First-principles data

Formula	Symmetry	System	Method	Cell volume per atom [Å³/atom]	measured
AlIn2P3	Imm2	-	PET-OMat-S+D3(BJ) (machine-learned potential)	23.6	-
Au4Ba3In2	C2/m	-	r2SCAN	29.5	-
Cl6CoKY	P312	-	PBEsol	28.0	-
C3H3N7O3	P-1	biaxially strained by -1.6% in the (100) plane	r2SCAN+D3(BJ)	10.4	unstrained C3H3N7O3 (P-1): volume = 10.86 Å³/atom (150 K, diffraction)
C6H6N2O2	Pna21	-	r2SCAN+D3(BJ)-ATM	9.1	volume = 9.22 Å³/atom (100 K, diffraction)
GaLiPtTi	F-43m	-	LDA	13.5	-
chalcopyrite GeP2Zn	-	biaxially strained by -1.5% in the (110) plane	GAM	20.0	unstrained GeP2Zn (I-42d): volume = 20.05 Å³/atom (diffraction)
KP6Rb	I422	-	r2SCAN	32.5	-
H3Se2	P1	-	LDA	14.3	-
rocksaline MgMoN2	-	uniaxially strained by -0.5% along [11-20]	PBEsol	9.5	unstrained MgMoN2 (P63/mmc): volume = 9.68 Å³/atom (298 K, diffraction)
CrF6Nb	P4/mmm	-	PET-OMat-S (machine-learned potential)	17.9	CrF6Nb (I4/mmm): volume = 16.22 Å³/atom (293 K, diffraction)
Al3CoMn2	P4/mmm	biaxially strained by +1.5% in the (001) plane	PBEsol	12.3	-
KO3U	Pm-3m	-	LDA+U	15.9	-
LiYO2	P4/nmm	-	rev-vdW-DF2	12.4	LiYO2 (P21/c): volume = 12.87 Å³/atom (diffraction)
Br2Li4O	I4/mmm	biaxially strained by +2% in the (110) plane	r2SCAN-L	15.3	-
Mg4In4Sn	Cm	-	PBEsol	23.1	-
CFN	Imm2	-	rVV10	15.6	-
GeSi10C5	P3m1	at 12 GPa	PBEsol	11.7	-
NbPtSe8Sn2	P2/m	-	rev-vdW-DF2	24.5	-
AgF12Sb2	P-1	biaxially strained by +1.6% in the (001) plane	r2SCAN+D3(BJ)	14.3	unstrained AgF12Sb2 (P-1): volume = 14.65 Å³/atom (diffraction)
A15 V3Sb	Pm-3n	-	LAK	15.3	volume = 14.71 Å³/atom (diffraction)
Cu3Nb4	P6/mmm	-	LDA	14.5	-
HfInPd2	P4/mmm	biaxially strained by +1.6% in the (001) plane	PBEsol	18.0	-
AuIn3Sr4	Pmm2	-	vdW-DF2	36.4	-
Be4FeSn	F-43m	-	AM05	9.8	-
Al3SbO7	R3m	-	r2SCAN	11.2	-
Ba3Pd2Zn2	Immm	-	r2SCAN	30.0	-
LaBi	P4/mmm	-	PBEsol	30.9	-
bcc Cu	-	-	HSE03	12.0	Cu (Fm-3m): volume = 11.83 Å³/atom (diffraction)
CaCdPH	P63mc	-1% biaxial strain in the (0001) plane	r2SCAN-L	18.8	-
Al3PdY4	Pmm2	-	PET-OMat-S (machine-learned potential)	24.2	-
Cu3Zr5	P4/mmm	biaxially strained by +0.5% in the (001) plane	r2SCAN	18.9	-